First-principles data

crystal  space group  case  theory  result  experiment
Pb2CdSnS4  R-3m  -  DD-r2SCANH  calculated smallest direct gap 0.861 eV  -
LiNbIrIn  F-43m  -  HSE  calculated smallest direct gap 1.635 eV; hole mass (harmonic mean over directions) 0.290 m_e  -
NaBa2O6At  Fm-3m  -  HSE  calculated smallest direct gap 2.892 eV  -
HfV2WO10  P4  at 5 GPa  HSE  calculated smallest direct gap 2.559 eV; median energy of the optical transitions 7.699 eV  -
HZnOF  Pmn21  -  GGA-PBEsol  calculated smallest direct gap 2.651 eV  -
C24H56BiI9N4  P-1  -  HLE16  calculated smallest direct gap 2.011 eV  optical gap = 1.58 eV (absorption onset)
tin(II) bromide  Pnma  +3% strain along the [001] axis, no transverse cell relaxation  evGW@r2SCAN  calculated smallest direct gap 3.912 eV  unstrained SnBr2 (Pnma): band gap = 3.4 eV
InPbGaF6  P312  at the lattice parameters of InCdGaF6  SOGGA11-X  calculated smallest direct gap 5.518 eV; median energy of the optical transitions 10.11 eV  -
Lu2S2Te  Immm  at the lattice parameters of In2S2Te  HSE  calculated smallest direct gap 2.528 eV  -
ordered Zn0.5Hg0.5S0.25Se0.75  P3m1  under biaxial strain of +0.8% in the (0001) plane  B3PW91  calculated smallest direct gap 1.112 eV  -
Ag4CuAuV2Te8  I-4m2  -  MS-B86bl  calculated smallest direct gap 0.704 eV  -
magnesium orthosilicate  P-3m1  -  MGGAC  calculated smallest direct gap 6.115 eV  Mg2SiO4 (forsterite, Pnma): band gap = 8.7 eV (300 K, normal-incidence specular reflectance)
Ga3Al3Sb2PAs3  Cm  -  r²SCAN  calculated smallest direct gap 1.484 eV  -
C6H2F2N2O  P212121  -  HSE06+D3(BJ)  calculated smallest direct gap 3.241 eV  -
LiAgCrO4  I-4  at the lattice parameters of LiAgMoO4  DD-RSH-CAM  calculated smallest direct gap 4.549 eV  -
gold(III) chloride  P2_1/c  at 2 GPa  DFT-LDA  calculated smallest direct gap 1.139 eV  -